DFT results

- Ga3In2Y3O12 garnet(211) slab: DFT (r2SCAN) (remark: may be polar) surface energy 1.72 J/m²
- rhombohedral TiVO3 (titanium vanadium oxide) (R-3), (11-20) surface plane: DFT (r2SCAN) adsorption energy of whole N2 in r2SCAN -0.74 eV
- triclinic Mo4TbCaNa3O16 (P-1): hybrid DFT (HSE06) (remark: 4f levels left out) computed band gap 5.33 eV
- rutile MoO2 (P42/mnm): r2SCAN+U bulk modulus 245 GPa
- Sr3Lu4O9 (R-3), (02-27) surface: r2SCAN+rVV10 (remark: about 0.7 eV more on a face of like energy; the crystal distorts in a learned potential) semilocal electron affinity 0.73 eV, semilocal ionisation energy 4.28 eV
- orthorhombic lithium orthoarsenate (Li3AsO4) (Pmn21): DFT (r2SCAN) density 3.18 g/cm³, energy above competing phases -144 meV/atom, cohesive energy 4.43 eV/atom; vs measured: density 3.07 g/cm³ (orthorhombic, 288 K)
- monoclinic ZnSrAs2O7(10-4) slab (P21/c): DFT (r2SCAN) ionization energy 7.54 eV
- Ge2P2S6 (R-3): r2SCAN+rVV10 volume 22.2 Å³ per atom
- orthorhombic Mg2CdTe3 (magnesium cadmium telluride) (Cmc21): DFT (r2SCAN) shear modulus 13 GPa, Young's modulus 36 GPa
- hexagonal Al31V64C32Sb (P-6m2): DFT (r2SCAN) formation energy -0.58 eV per atom
- alpha-silver antimony disulfide(31-2) slab (C2/c): r2SCAN+rVV10 surface energy 0.45 J/m²
- tetragonal Hf2SiAsTe2 (P-4m2): r2SCAN+D4 density 8.52 g/cm³, energy above competing phases 42 meV/atom, states at Fermi level 0.21 per eV per atom
- rhombohedral intermetallic Nb6Cu7 (R-3m): DFT (r2SCAN) volume 14.4 Å³ per atom
- cubic La3BiO (lanthanum bismuth oxide) (Pm-3m): r2SCAN+rVV10 density 8.29 g/cm³, energy above competing phases 99 meV/atom, cohesive energy 5.33 eV/atom, states at Fermi level 1.01 per eV per atom
- orthorhombic potassium pentachloronitrosylruthenate (K2RuONCl5) (Pnma): r2SCAN+rVV10 volume 22.9 Å³ per atom; vs measured: volume 23.17 Å³/atom (100 K, diffraction)
- triclinic Co3Sn2Si (cobalt tin silicide) (P1): DFT (r2SCAN) computed band gap 0.00 eV
- Y2O2Te (I4/mmm), (001) surface: DFT (r2SCAN) (remark: may be polar) surface energy 1.63 J/m²
- monoclinic HfTi5N4 (hafnium titanium nitride) (C2/m), (11-2) surface plane: r2SCAN+rVV10 work function 3.31 eV
- cubic intermetallic MnAl31 (Pm-3m): DFT (r2SCAN) largest atomic moment 3.45 μB, magnetisation 0.07 T, size of the spin polarisation at Fermi level 2 %, lead of parallel spins over the best other order 33 meV per magnetic atom
- C54-titanium disilicide: DFT (PBEsol) magnetic moment 0.00 μB per atom
- rhombohedral Y3HfN4 (yttrium hafnium nitride) (R-3m), neutral vacancy on the N sublattice (V(N)), N-rich: DFT (r2SCAN) formation energy 4.37 eV
- Ca3MgGe2O8 (P21/c): DFT (r2SCAN) density 3.94 g/cm³, energy above competing phases 40 meV/atom, cohesive energy 5.45 eV/atom
- Sr4MnTi3O12 (Im-3m): hybrid DFT (HSE06) computed band gap 3.09 eV
- monoclinic intermetallic Ti47TaIn16 (Cm): DFT (r2SCAN) computed band gap 0.00 eV